Calculated properties

## tin(IV) sulfide (space group Fd-3m)
r2SCAN results
average volume per atom: 23.7 A^3/atom

## Cl4 Cs2 O2 Os1 (space group C2/m)
HSE06 results
average volume per atom: 28.6 A^3/atom

## fluorite-type cobalt disilicide
HISS results
average volume per atom: 12.2 A^3/atom
measured: volume = 12.87 Å³/atom (diffraction)

## Y2In (space group P63/mmc), +1.2% uniaxial strain along [1-100]
PET-OMat-S (machine-learned potential) results
average volume per atom: 28.5 A^3/atom
measured: unstrained Y2In (P63/mmc): volume = 28.26 Å³/atom (diffraction)